Simulation summary

Within r2SCAN, monoclinic MnSc2N3 (C2/m) is found to have a maximum local magnetic moment of 3.24 Bohr magnetons, a magnetization of 0.00 T and an energy gain of the FM state over the most stable alternative spin configuration of -114 meV per magnetic atom.
orthorhombic Li2NiP4O12 (Pnma) was studied in HSE06 (remark: the magnetic order is undecided), where its net magnetic moment μ equals 0.00 μB per atom.
rhombohedral ZnPtCrO3 (R3m) was studied in r2SCAN+U, where its crystallographic density D_x equals 8.74 g/cm³, its energy above the convex hull of competing phases equals 83 meV/atom and its DOS at the Fermi level equals 0.08 per eV per atom.
Within r2SCAN, tetragonal InN (indium mononitride) (P42/mnm) is found to have a ΔH_f of -0.05 eV atom⁻¹. In the lab, InN (P63mc) shows a formation enthalpy of -17 kJ/mol (298 K, Barin thermochemical tables).
Within r2SCAN, orthorhombic SrReO3 (Cmc21) is found to have a cell volume per atom of 12.7 Å3/atom.
Within r2SCAN, a (211)-oriented surface of cubic NiS (nickel sulphide) (Fm-3m) is found to have a work function of 5.81 eV.
monoclinic MoB2O6 (P2) was studied in r2SCAN, where its calculated band gap equals 2.45 eV.
rhombohedral AlGeTe (R-3m) was studied in r2SCAN+rVV10, where its calculated min. direct gap equals 0.88 eV.
Within r2SCAN, tetragonal BaCdSbCl (P4/nmm) is found to have a net magnetic moment μ of 0.00 μB per atom.
tetragonal Ba2P (I4/mmm) was studied in r2SCAN+rVV10 (remark: the magnetic order is undecided), where its net magnetic moment μ equals 0.11 μB per atom.
trigonal ScMgNi5 (P-3m1) was studied in r2SCAN, where its ΔH_f equals -0.31 eV atom⁻¹.
Within r2SCAN, orthorhombic MgGeO2 (Pca21) (spin polarization neglected) is found to have a cell volume per atom of 14.8 Å3/atom.
cubic FeRu3 (Pm-3m) was studied in r2SCAN, where its cell volume per atom equals 13.2 Å3/atom.
Within HSE06, orthorhombic BaTe (barium monotelluride) (Immm) is found to have a calculated min. direct gap of 1.91 eV.
Bi2Fe4O9 (Pbam) was studied in r2SCAN, where its crystallographic density D_x equals 6.41 g/cm³, its energy above the convex hull of competing phases equals -1 meV/atom and its crystal binding energy relative to isolated atoms equals 4.81 eV atom⁻¹. Experiment gives it a density of 6530 kg/m³.
Within r2SCAN+rVV10, orthorhombic Tl2UO6 (Pbcn) is found to have a net magnetic moment μ of 0.00 μB per atom.
Within r2SCAN+U, triclinic SrLa2CoO6 (P-1) is found to have a crystallographic density D_x of 5.84 g/cm³ and an energy above the convex hull of competing phases of 65 meV/atom.
Within r2SCAN, trigonal LaNbO3 (P-3) is found to have a net magnetic moment μ of 0.00 μB per atom.
Within r2SCAN, orthorhombic Be3WN4 (Pmn21) is found to have a modulus of rigidity (G) of 116 GPa and a Young's modulus E of 290 GPa.
triclinic CuNiF7 (P-1) was studied in derived from the RPA on formation and cohesion (on r2SCAN's orbitals), where its RPA formation energy per F atom equals -1.63 eV.
monoclinic FeZnGa (C2/m) was studied in r2SCAN, where its cell volume per atom equals 13.5 Å3/atom.
Within r2SCAN+U, monoclinic Lu2VO5 (P21/m) is found to have a cell volume per atom of 13.2 Å3/atom.
Within r2SCAN, Rb3ZnSbSe (R3m) is found to have a ΔH_f of -0.78 eV atom⁻¹.
Sb2SiS5 (P1) was studied in r2SCAN+rVV10, where its ΔH_f equals -0.46 eV atom⁻¹.
PtTiF7 (C2/c) was studied in r2SCAN+rVV10, where its net magnetic moment μ equals 0.00 μB per atom.
Within r2SCAN, the (321) surface of V2MnCo3Si2 (Pn-3m) is found to have a specific surface energy of 2.58 J/m².
Within r2SCAN+U+rVV10, monoclinic VMoF8 (P21/c) is found to have a crystallographic density D_x of 3.57 g/cm³ and an energy above the convex hull of competing phases of 6 meV/atom.
Within r2SCAN+rVV10, Nb2SeO6 (Immm) is found to have a maximum local magnetic moment of 0.26 Bohr magnetons, a magnetization of 0.00 T and an energy gain of the FM state over the most stable alternative spin configuration of -25 meV per magnetic atom.
Within r2SCAN, thiospinel manganese thiochromite is found to have a K_0 of 88 GPa.
Within r2SCAN, trigonal Cr5Te6 (P-31m) is found to have a maximum local magnetic moment of 3.73 Bohr magnetons, a magnetization of 0.78 T, an absolute spin polarisation at the Fermi level of 100 % and an energy gain of the FM state over the most stable alternative spin configuration of 74 meV per magnetic atom. When Cr5Te6 (phase not stated) is measured, the ordered moment is 2.7 μB (for Cr, neutron diffraction).
Within r2SCAN, rhombohedral Mn2IrH6 (R-3m) is found to have a net magnetic moment μ of 0.00 μB per atom.
monoclinic Gd2TaO5 (Cm) was studied in r2SCAN, where its cell volume per atom equals 14.0 Å3/atom.